Calculations on TiMoCN (space group P3m1, trigonal) (+1% uniaxial strain along [0001]) with GGA-PBEsol yield an electronic DOS in a window of about ±0.2 eV centered on the Fermi energy of 0.884 states/eV per atom, an average vF of 2.604 10⁵ m/s, a strain energy of 1.278 meV atom⁻¹ and a stress along the uniaxial loading direction (positive for tension) of 4.206 GPa.
Calculations on Ti₂Nb₃Mo₃ (space group Pmm2, orthorhombic) (+2.4% biaxial strain in the (010) plane, other dimensions held) with rev-vdW-DF2 yield an electronic DOS in a window of about ±0.2 eV centered on the Fermi energy of 1.323 states/eV per atom.
With GGA-PBE, we obtain for Pd₅GaAs (space group P4/mmm, tetragonal) (+1% uniaxial strain along [110]) an electronic DOS in a window of about ±0.2 eV centered on the Fermi energy of 0.127 states/eV per atom.
Calculations on a sheet of WMoTe₂S₂ (+4.8% biaxial strain in its plane) with PBE+SOC yield an electronic DOS in a window of about ±0.2 eV centered on the Fermi energy of 0.326 states/eV per atom.
With LDA, we obtain for MoH (space group P42/mmc) an electronic DOS in a window of about ±0.2 eV centered on the Fermi energy of 0.533 states/eV per atom and an average vF of 5.161 10⁵ m/s.
With GGA-PBE, we obtain for a sheet of ReSSe an electronic DOS in a window of about ±0.2 eV centered on the Fermi energy of 0.555 states/eV per atom.
Calculations on Sn₂Al (space group I4/mmm, tetragonal) (on the lattice of In2Al) with optB88-vdW (remark: doubtful: the k-mesh, or the interpolation on it, may be too coarse) yield an electronic DOS in a window of about ±0.2 eV centered on the Fermi energy of 0.562 states/eV per atom and an average vF of 10.97 10⁵ m/s.
With r²SCAN, we obtain for ThPd₂H₂ (space group P6/mmm, hexagonal) an electronic DOS in a window of about ±0.2 eV centered on the Fermi energy of 0.399 states/eV per atom.
With r²SCAN, we obtain for FeCoPtNi (space group Pmmm, orthorhombic) an electronic DOS in a window of about ±0.2 eV centered on the Fermi energy of 0.470 states/eV per atom, an average vF of 4.925 10⁵ m/s, a near-EF spin polarization of -39.55 % and a largest on-site spin moment of 3.130 Bohr magnetons.
Calculations on ordered PdSi₀.₅Ge₀.₅ (space group P2₁, monoclinic) (-2% uniaxial strain along [010]) with vdW-DF-cx yield an electronic DOS in a window of about ±0.2 eV centered on the Fermi energy of 0.303 states/eV per atom.
With r²SCAN, we obtain for Si₅C (space group I4̄m2, tetragonal) (+2% uniaxial strain along [001], other dimensions held) an electronic DOS in a window of about ±0.2 eV centered on the Fermi energy of 0.033 states/eV per atom.
Calculations on AgCu₂Ga (space group F4̄3m, cubic) with GGA-PBE yield an electronic DOS in a window of about ±0.2 eV centered on the Fermi energy of 0.278 states/eV per atom and an average vF of 11.80 10⁵ m/s.
With GGA-PBEsol, we obtain for LiNiOS (space group R3m, rhombohedral) (at 16 GPa) an electronic DOS in a window of about ±0.2 eV centered on the Fermi energy of 0.479 states/eV per atom and an average vF of 3.115 10⁵ m/s.
Calculations on NiW (space group Pmm2, orthorhombic) (-1.5% biaxial strain in the (001) plane, other dimensions held) with GGA-PBEsol yield an electronic DOS in a window of about ±0.2 eV centered on the Fermi energy of 0.878 states/eV per atom, a strain energy of 12.24 meV atom⁻¹ and a ⟨σ∥⟩ (tension positive) of -10.12 GPa.
With GGA-PBE, we obtain for a sheet of TiCl₂ (on the lattice of TiS2) an electronic DOS in a window of about ±0.2 eV centered on the Fermi energy of 0.977 states/eV per atom.
Calculations on PdFe (space group P6̄m2, hexagonal) with GGA-PBEsol yield an electronic DOS in a window of about ±0.2 eV centered on the Fermi energy of 0.900 states/eV per atom, an average vF of 3.530 10⁵ m/s, a near-EF spin polarization of -68.72 %, a largest on-site spin moment of 2.899 Bohr magnetons, a Drude ħω_p (rms average over x, y and z) of 6.076 eV and a basal-plane Drude plasma energy ħω_p of 6.512 eV. In experiments on PdFe (CuAu type, P4/mmm), the ordered moment is 2.9 μB (for Fe, ordered state).
With GGA-PBE, we obtain for NiAl₂ (space group I4/mmm, tetragonal) (+4.5% shear strain between [001] and [100]) an electronic DOS in a window of about ±0.2 eV centered on the Fermi energy of 0.263 states/eV per atom, an average vF of 8.012 10⁵ m/s, a strain energy of 9.135 meV atom⁻¹ and a shear stress component of 4.757 GPa.
With GGA-PBEsol, we obtain for LaYTi₂Se₆ (space group Fm3̄m, cubic) an electronic DOS in a window of about ±0.2 eV centered on the Fermi energy of 0.502 states/eV per atom.
Calculations on AgAlSTe (space group R3m, rhombohedral) with SCAN yield an electronic DOS in a window of about ±0.2 eV centered on the Fermi energy of 0.196 states/eV per atom and an average vF of 5.366 10⁵ m/s.
Calculations on PtPd₂ (space group P3̄m1, trigonal) (on the lattice of PtNi2) with GGA-PBEsol yield an electronic DOS in a window of about ±0.2 eV centered on the Fermi energy of 1.411 states/eV per atom and an average vF of 4.067 10⁵ m/s.
With r²SCAN, we obtain for ThFe₂ (space group Fd3̄m, cubic) (spins alternating (001) planes) an electronic DOS in a window of about ±0.2 eV centered on the Fermi energy of 1.227 states/eV per atom and a largest on-site spin moment of 1.885 Bohr magnetons.
Calculations on InGaNAs (space group P3m1, trigonal) with LDA yield an electronic DOS in a window of about ±0.2 eV centered on the Fermi energy of 0.104 states/eV per atom, a G_VRH of 40.46 GPa, a Hill Young's modulus EH of 106.4 GPa, a C11 of 157.1 GPa, a C12 of 73.18 GPa and a C13 of 52.86 GPa.
With GGA-PBE, we obtain for Sn₂CGe (space group P3m1, trigonal) an electronic DOS in a window of about ±0.2 eV centered on the Fermi energy of 0.224 states/eV per atom and an average vF of 3.812 10⁵ m/s.
Calculations on Ca₂N (space group R3̄m, rhombohedral) (at 1.5 GPa) with GGA-PBEsol yield an electronic DOS in a window of about ±0.2 eV centered on the Fermi energy of 0.289 states/eV per atom, an average vF of 4.788 10⁵ m/s, a Drude ħω_p (rms average over x, y and z) of 2.750 eV, a basal-plane Drude plasma energy ħω_p of 3.292 eV, a c-axis Drude plasma frequency of 1.005 eV and a ⟨ρλ⟩ (orientational average) of 31.15 10⁻¹⁶ Ω m². Experimentally, Ca2N (R-3m) at ambient pressure has a plasma energy of 2.78 eV (Drude-Lorentz fit to reflectivity).
Calculations on CaSbBr (space group Fmmm, orthorhombic) with revPBE+D3(BJ) yield an electronic DOS in a window of about ±0.2 eV centered on the Fermi energy of 0.182 states/eV per atom.
Calculations on SnSi₄CGe₄ (space group Cm, monoclinic) (+1.6% biaxial strain in the (001) plane, other dimensions held) with LDA yield an electronic DOS in a window of about ±0.2 eV centered on the Fermi energy of 0.080 states/eV per atom.
With optB88-vdW, we obtain for ordered Ta₀.₂Nb₀.₈N (space group C2/m, monoclinic) (at 15 GPa) an electronic DOS in a window of about ±0.2 eV centered on the Fermi energy of 0.397 states/eV per atom.
Calculations on ZrSeTe (space group P63mc) (on the lattice of MoSeTe) with LDA yield an electronic DOS in a window of about ±0.2 eV centered on the Fermi energy of 0.902 states/eV per atom.
With GGA-PBEsol, we obtain for Mn₂MgB₂ (space group Cmmm, orthorhombic) an electronic DOS in a window of about ±0.2 eV centered on the Fermi energy of 0.644 states/eV per atom.
Calculations on NiAgSi4 (space group P4/mmm) (-2% biaxial strain in the (001) plane) with GGA-PBEsol yield an electronic DOS in a window of about ±0.2 eV centered on the Fermi energy of 0.386 states/eV per atom, a strain energy of 4.258 meV atom⁻¹ and a ⟨σ∥⟩ (tension positive) of -1.831 GPa.
With WC, we obtain for ordered W₀.₅Mo₀.₅N (space group Pmc2₁, orthorhombic) (-1.6% biaxial strain in the (010) plane) an electronic DOS in a window of about ±0.2 eV centered on the Fermi energy of 0.416 states/eV per atom, a strain energy of 11.96 meV atom⁻¹ and a ⟨σ∥⟩ (tension positive) of -12.12 GPa.
With WC, we obtain for SrCu₂Ga (space group R3̄m, rhombohedral) an electronic DOS in a window of about ±0.2 eV centered on the Fermi energy of 0.480 states/eV per atom and an average vF of 6.306 10⁵ m/s.